DFT results

HSE06 run on L12 Pt₃Sn finished: volume = 16.2 Å³ per atom [experiment: volume 16.00 Å³/atom (diffraction)]
PBEsol run on Cd6 S3 Se2 Te1 (R3m) finished: volume = 27.3 Å³ per atom
mBEEF run on Mo1 Nb2 Ru1 (Fm3̄m) finished: volume = 15.9 Å³ per atom
PET-OMAD-S (machine-learned potential) run on Sn2PbSi5 (Cmm2) finished: volume = 25.4 Å³ per atom
r2SCAN run on Lu2 Ni3 Rh1 (R3̄m) finished: volume = 15.0 Å³ per atom
rev-vdW-DF2 run on In2 Ni1 Pd1 (P4/mmm) finished: volume = 16.6 Å³ per atom
N12 run on ordered Cd₀.₇₅Hg₀.₂₅S₀.₅Te₀.₅ (P3m1), +1% uniaxial strain along [0001] finished: volume = 29.9 Å³ per atom
r2SCAN run on Rh1 Sr2 (Fm3̄m) finished: volume = 32.4 Å³ per atom
N12 run on ordered MgS₀.₅Se₀.₅ (I4̄2d) finished: volume = 23.7 Å³ per atom
LDA run on ordered GeS₀.₅Te₀.₅ (Cm) finished: volume = 22.5 Å³ per atom
rev-vdW-DF2 run on Ag2 Ru1 Sc3 (P4/mmm), -1% uniaxial strain along [001] finished: volume = 18.4 Å³ per atom
vdW-DF2 run on Al1 Ni1 Sc2 (P4/mmm) finished: volume = 18.4 Å³ per atom
PET-MAD-S 1.6 (machine-learned potential) run on Ni1 Sn1 (P6₃/mmc), -1.5% uniaxial strain along [0001] finished: volume = 16.9 Å³ per atom [experiment: unstrained Ni1 Sn1 (P63/mmc): volume 18.18 Å³/atom (diffraction)]
SevenNet-0 (machine-learned potential) run on ordered Cs₀.₅K₀.₅TaO₃ (Fm3̄m) finished: volume = 13.7 Å³ per atom
optB88-vdW run on BaPd2Ge (R-3m) finished: volume = 24.3 Å³ per atom
HSE06 run on stannite Cu₂CdGeTe₄, +0.8% uniaxial strain along [001] finished: volume = 29.0 Å³ per atom